Calculated properties

When SrLi3AuSb2 (R3m) is calculated with MACE-MPA-0 (machine-learned potential), the C44 is 8.23 GPa, the polycrystalline Poisson's ratio ν (Hill average) is 0.311, the polycrystalline longitudinal sound velocity is 3.402 km s⁻¹, the polycrystalline shear wave velocity is 1.781 km s⁻¹ and the Debye characteristic temperature from elastic data is 210.4 K.
When tetragonal CdCoO3 (P4/mmm, no. 123) (initial space group P4/mmm) is calculated with LDA+U, the net magnetization is 0.48 Bohr magnetons per atom.
We ran PBE on LuGa2AlO6 (Cm) (+3% biaxial strain in the (001) plane, other dimensions held) and found that its mean NN distance is 1.892 angstrom, its minimum first-shell coordination distance d_min of O is 1.770 angstrom and its maximum first-shell O–neighbour separation r_max is 2.293 angstrom.
When hexagonal ordered MnAs0.25P0.75 (P-6m2, no. 187) is calculated with MACE-MPA-0 (machine-learned potential) (remark: doubtful: it relaxed to a cell whose proportions differ from the given one's by over 8%), the lowest optical phonon frequency at Γ (imaginary shown as negative) is 117.8 1/cm.
We ran PET-OMAD-S (machine-learned potential) on orthorhombic Ge3C (Pmn21, no. 31) and found that its compression modulus is 100 GPa.
When tetragonal Sc2InAlN4 (P4/mmm, no. 123) (uniaxial strain ∥ [001]: -1.5%, transverse dimensions constant) is calculated with PET-OMAD-S (machine-learned potential), the energy relative to the unstrained structure is 2.717 meV atom⁻¹ and the uniaxial stress σ (positive in tension) is -5.504 GPa.
When trigonal ordered In0.75Ga0.25N (P3m1, no. 156) is calculated with PBE, the average volume per atom is 14.9 Å³/atom.
We ran PBEsol on orthorhombic Fe3CoPd4Ni4 (Pmm2, no. 25) ((001)-plane biaxial strain: -1.6%) and found that its net magnetization is 1.19 Bohr magnetons per atom.
We ran HSE03 on orthorhombic Te3O4 (Pmmm, no. 47) (at 6 gigapascals) and found that its calculated E_g^dir is 1.079 eV.
When hexagonal WSeS (P-6m2, no. 187) ((0001)-plane biaxial strain: +1.2%) is calculated with PBE+D3(BJ), the calculated bandgap is 0.57 eV. Experimentally, WSeS (P3m1) has an optical gap of 1.89 eV (film, 1 layer, 4 K, reflectance contrast and photoluminescence).
We ran MACE-MPA-0 (machine-learned potential) on tetragonal AlYSc2O6 (P4/mmm, no. 123) and found that its formation energy is -2.57 eV atom⁻¹.
When hexagonal BaLa2V5 (P63/mmc, no. 194) is calculated with PBE, the formation energy is 0.56 eV atom⁻¹.